DFT results

1. AlSb: HSE06 theoretical band gap 1.73 eV; vs experiment: band gap 1.6 eV (sphalerite, 298 K)
2. orthorhombic MnNiF4 (space group Cmmm), -2% biaxial strain in the (001) plane: PET-OMat-S (machine-learned potential) E(ε) − E(0) 4.613 meV per atom, ⟨σ∥⟩ (tension positive) -2.968 GPa
3. tetragonal LaRu2Cd2B (space group P4/mmm), +3% biaxial strain in the (001) plane: PBEsol relative change in the (001) interplanar spacing -2.623 %
4. tetragonal Co2HfGa2 (space group I4/mmm): PBEsol lattice parameter along the a axis 3.837 Å, lattice parameter c 9.660 Å, mass density 10.18 g/cm3, mean nearest-neighbour distance 2.417 Å
5. Co3RuSi4 (space group R3): SevenNet-l3i5 (machine-learned potential) average volume per atom 11.5 Å³/atom
6. Al3PAsSb (space group P3m1), -1% uniaxial strain along [11-20]: PET-OMAD-S+D3(BJ) (machine-learned potential) average volume per atom 23.1 Å³/atom
7. cubic In2SbAs (space group F-43m): PBE (remark: doubtful: it includes the strain energy of another functional's geometry) formation energy from the elements -0.15 eV/atom
8. MoSSe, sheet, +3.6% uniaxial strain along a shortest lattice vector: PBE+rVV10L (remark: without LO-TO splitting) maximum zone-center phonon frequency (no LO-TO splitting) 425 cm-1
9. TlInTe5 (space group C2): MACE-MPA-0 (machine-learned potential) highest phonon frequency at q = 0 for the cell used in the calculation 166.0 cm-1, ΔE relative to the I-4 ordered structure (100% unlike pairs) -4.138 meV per atom
10. tetragonal Pb2HfTiO6 (space group P4mm): PBEsol hole conductivity effective mass (directional harmonic mean) 0.512 mₑ, Voigt–Reuss–Hill shear modulus 50.65 GPa, Young's modulus (Voigt–Reuss–Hill average) 134.5 GPa, ΔE relative to Imm2 -6.74 meV per atom, ν (Hill average) 0.328
11. Si (space group C2/m), +2.4% uniaxial strain along [100]: PBEsol average volume per atom 21.1 Å³/atom; vs experiment: unstrained Si (Fd-3m): volume 20.02 Å³/atom (diffraction)
12. SbAs (space group R3m): PBEsol (remark: without LO-TO splitting) maximum zone-center phonon frequency (no LO-TO splitting) 171 cm-1
13. tetragonal ScAlN2 (space group P4/mmm), at 6 GPa: PBE0 theoretical minimum direct band gap 2.512 eV
14. hexagonal Au2In (space group P6_3/mmc): LDA density of electronic states g(E) within roughly 0.2 eV on either side of the Fermi level 0.279 states/eV per atom
15. trigonal TiSnS4 (space group P-3m1): GW (G0W0@PBE) theoretical band gap 1.12 eV
16. orthorhombic TiF2Cl2 (space group Cmmm): rev-vdW-DF2 average volume per atom 22.7 Å³/atom
17. trigonal Sn2GeSi (space group P3m1), +3% uniaxial strain along [0001]: PBE theoretical band gap 0.00 eV
18. hexagonal AgNi4In (space group P-6m2): PBEsol mass density 9.711 g/cm3, mean nearest-neighbour distance 2.452 Å, lattice parameter along the a axis 4.239 Å, lattice parameter c 5.026 Å, Ni-site bond distance averaged over the first neighbor shell 2.677 Å
19. monoclinic MgZrTa2O8 (space group Cm): SevenNet-0+D3(BJ) (machine-learned potential) formation energy from the elements -2.92 eV/atom
20. hexagonal Ni2Si: PBEsol formation energy from the elements -0.58 eV/atom; vs experiment: Ni2Si (orthorhombic, Pnma): formation enthalpy -34.1 kcal/mol (298 K)
21. monoclinic HfNb3Si3Ge (space group Pm), +1% uniaxial strain along [010], other dimensions held: PBE mean nearest-neighbour distance 2.559 Å, shortest bond length from Ge to its first coordination sphere 2.551 Å, first-shell Ge bond distance (max.) 2.887 Å
22. PtGe2 (space group Pnnm), -1% biaxial strain in the (100) plane: PBE average volume per atom 18.0 Å³/atom; vs experiment: unstrained PtGe2 (Pnnm): volume 17.39 Å³/atom (diffraction)
23. NaAu2 (space group Fd-3m), -1% biaxial strain in the (001) plane: LDA average volume per atom 19.0 Å³/atom; vs experiment: unstrained NaAu2 (Fd-3m): volume 20.16 Å³/atom (diffraction)
24. monoclinic ScBiO3 (space group Cc): HSE03 theoretical minimum direct band gap 3.727 eV
25. hexagonal Al3Sn (space group P6_3/mmc): LDA average volume per atom 18.7 Å³/atom
26. tetragonal HfNi2Si2 (space group I4/mmm): PBE+SOC density of electronic states g(E) within roughly 0.2 eV on either side of the Fermi level 0.536 states/eV per atom
27. cubic Fe3CuZn4 (space group Im-3m): PBE (remark: not the ground state) average volume per atom 12.9 Å³/atom
28. orthorhombic NaAs (space group P2_12_12_1): PET-OMat-S (machine-learned potential) average volume per atom 24.9 Å³/atom
29. trigonal WTiS2Se2 (space group P3m1): rev-vdW-DF2 density of electronic states g(E) within roughly 0.2 eV on either side of the Fermi level 0.324 states/eV per atom
30. monoclinic K4Na4SiGe3As8 (space group C2): PBEsol+D3 theoretical minimum direct band gap 0.749 eV
31. CsCl-type AgF: LDA average volume per atom 12.4 Å³/atom; vs experiment: AgF (Fm-3m): volume 14.89 Å³/atom (diffraction)
32. hcp Ag (space group P6_3/mmc): GFN1-xTB (tight binding) (remark: without LO-TO splitting) maximum zone-center phonon frequency (no LO-TO splitting) 164 cm-1